{"formula": "ordered ZnSe₀.₅Te₀.₅", "sg": "R3m, #160", "xc": "PET-OMat-S (machine-learned potential)", "remark": "without LO-TO splitting", "ω_max(Γ) [cm⁻¹]": 197}
{"formula": "PbSiGe2", "sg": "P3m1", "xc": "PET-OMat-S (machine-learned potential)", "remark": "without LO-TO splitting", "ω_max(Γ) [cm⁻¹]": 342}
{"formula": "ordered Sn₀.₅Si₀.₅O₂", "sg": "P2₁2₁2, #18", "xc": "DFT-PBEsol", "remark": "without LO-TO splitting", "ω_max(Γ) [cm⁻¹]": 794}
{"formula": "zinc-blende gallium nitride", "sg": "F4̄3m, #216", "xc": "DFT-PBE", "remark": "without LO-TO splitting", "ω_max(Γ) [cm⁻¹]": 517, "expt.": "highest zone-centre phonon 552 cm⁻¹"}
{"formula": "ordered In₀.₅Ga₀.₅N", "sg": "P3m1, #156", "case": "-1.5% (0001) biaxial strain", "xc": "PET-OMAD-S (machine-learned potential)", "remark": "without LO-TO splitting", "ω_max(Γ) [cm⁻¹]": 655}
{"formula": "scheelite-type INaO₄", "sg": "I4₁/a, #88", "case": "under 3 GPa pressure", "xc": "DFT-PBE", "remark": "without LO-TO splitting", "ω_max(Γ) [cm⁻¹]": 807, "expt.": "INaO4 (I41/a) at ambient pressure: highest zone-centre phonon 847.3 cm⁻¹ (powder, 293 K, Raman)"}
{"formula": "As₂Ga₂InSb", "sg": "I4̄m2, #119", "xc": "DFT-r2SCAN", "remark": "without LO-TO splitting", "ω_max(Γ) [cm⁻¹]": 242}
{"formula": "AgAlCo", "sg": "I4mm, #107", "case": "+4.5% (001) biaxial strain, out-of-plane dimension fixed", "xc": "DFT-PBEsol", "remark": "without LO-TO splitting", "ω_max(Γ) [cm⁻¹]": 280}